Q: What does PBEsol give for a (11$\bar{2}$0) slab of ordered Mg$_{0.75}$Zn$_{0.25}$O in R$\bar{3}$m (6.0 Å film)?
A: The calculated band gap is 1.45 eV.

Experimentally, bulk CdTe (sphalerite, F-43m) has a band gap of 1.5 eV (at Γ).
Q: What does LDA give for a (110) slab of CdTe (11.7 Å film)?
A: The calculated band gap is 1.08 eV.

Q: What does LDA give for Al$_{2}$NP in P3m1?
A: The calculated band gap is 0.00 eV.

Q: What does LDA give for Ge$_{2}$N$_{2}$O in Cmc2$_{1}$?
A: The calculated band gap is 2.78 eV.

Q: What does LDA give for a (010) slab of Ta$_{2}$O$_{5}$ (about 13 Å thick)?
A: The calculated band gap is 0.88 eV.

Task: estimate the r2SCAN result for tetragonal PbTiO$_{3}$ in P4mm.
Answer: calculated band gap 2.03 eV

In the lab, W0.5Mo0.5S2 (alloy, P63/mmc) shows a band gap of 1.4 eV (photoluminescence at ambient conditions).
Q: What does LAK give for ordered W$_{0.5}$Mo$_{0.5}$S$_{2}$ in Cm?
A: The calculated band gap is 0.99 eV.

Task: estimate the HSE06@PBE result for Na$_{2}$LiGaAs$_{2}$ in Cmce.
Answer: calculated band gap 1.28 eV

Q: What does PBEsol give for the (11-20) surface of CoAg in P-6m2 (5.3 Å film)?
A: The calculated band gap is 0.00 eV.

Q: What does PBE0@PBE give for a (100) slab of CaCdF$_{4}$ in Pmmn (3.9 Å film)?
A: The calculated band gap is 6.96 eV.

Task: estimate the PBE result for a 2D form of ordered HfSe$_{1.25}$S$_{0.75}$.
Answer: calculated band gap 0.68 eV

Task: estimate the HSE06 result for B$_{4}$Sb$_{3}$As in P$\bar{4}$3m.
Answer: calculated band gap 1.36 eV